{"formula": "Pu2Ru2CP2", "sg": "C2/m, no. 12", "xc": "r2SCAN", "mean energy of the filled carbon 2p states measured from the Fermi level [eV]": -4.42, "number of electrons in occupied 3p states per P atom": 3.3, "mean energy of the filled phosphorus 3p states measured from the Fermi level [eV]": -4.34}
{"formula": "Y5Ru3Ga2", "sg": "I213, no. 199", "xc": "r2SCAN", "interband part of Im ε(ω) at a photon energy of 3 eV": 18, "interband part of Im ε(ω) at a photon energy of 5 eV": 6.6}
{"formula": "ZnGaON", "sg": "Pmc21, no. 26", "xc": "r2SCAN", "ratio of bulk modulus to shear modulus": 2.33, "longitudinal sound velocity [km s⁻¹]": 6.69, "transverse sound velocity [km s⁻¹]": 3.50, "vm [km s⁻¹]": 3.91, "ΘD [K]": 514, "minimum phonon thermal conductivity [W/(m K)]": 1.5}
{"formula": "alpha-ferric oxide", "sg": "R-3c, no. 167", "measured": "C11 355.9 GPa (single crystal, 298 K, ultrasonic), C33 299.2 GPa (single crystal, 298 K, ultrasonic), C44 85.69 GPa (hematite, single crystal, 298 K)", "xc": "r2SCAN+U", "single-crystal elastic constant C11 [GPa]": 360, "single-crystal elastic constant C12 [GPa]": 170, "single-crystal elastic constant C13 [GPa]": 142, "single-crystal elastic constant C33 [GPa]": 319, "single-crystal elastic constant C44 [GPa]": 89.3, "single-crystal elastic constant C14 [GPa]": 13.5}
{"formula": "Ta4Ni9Cu3", "sg": "Pmm2, no. 25", "xc": "r2SCAN", "ρλ along the worst axis [×10⁻¹⁶ Ω m²]": 18.1}
{"formula": "La3Co2Ga2", "sg": "Immm", "xc": "r2SCAN", "d ln M/d ln V": 1.96, "bulk modulus under hydrostatic loading [GPa]": 56.9}
{"formula": "CsFeBP3O11", "sg": "Pnma, no. 62", "xc": "r2SCAN+U", "me* [m_0]": 26.00}
{"formula": "K3Ca2USe6", "sg": "C2/m, no. 12", "xc": "r2SCAN+rVV10", "magnetization M [Bohr magnetons per atom]": 0.00}
{"formula": "LiNpF5", "sg": "C2/c, no. 15", "xc": "r2SCAN shifted to the HSE06 gap", "n(0)": 1.45, "electronic dielectric constant": 2.10, "refractive index at 589 nm": 1.46, "optical anisotropy Δn in the long-wavelength limit": 0.029, "optical birefringence at 589 nm": 0.030, "Abbe number (νd)": 70}
{"formula": "BaZnSi2", "sg": "Pnma, no. 62", "xc": "r2SCAN", "formation enthalpy [eV atom⁻¹]": -0.34}
{"formula": "Pb2Te3", "sg": "C2/c, no. 15", "xc": "r2SCAN shifted to the HSE06 gap + SOC", "index of refraction at 589 nm for light polarized 14° from the c-axis": 4.36, "refractive index at 589 nm for light polarized at 32° to a": 4.26, "refractive index along the b axis at 589 nm": 4.85}
{"formula": "indium phosphate", "sg": "I41/amd, no. 141", "xc": "r2SCAN", "single-crystal elastic constant C11 [GPa]": 259, "single-crystal elastic constant C12 [GPa]": 44.6, "single-crystal elastic constant C13 [GPa]": 134, "single-crystal elastic constant C33 [GPa]": 415, "single-crystal elastic constant C44 [GPa]": 75.4, "single-crystal elastic constant C66 [GPa]": 25.4}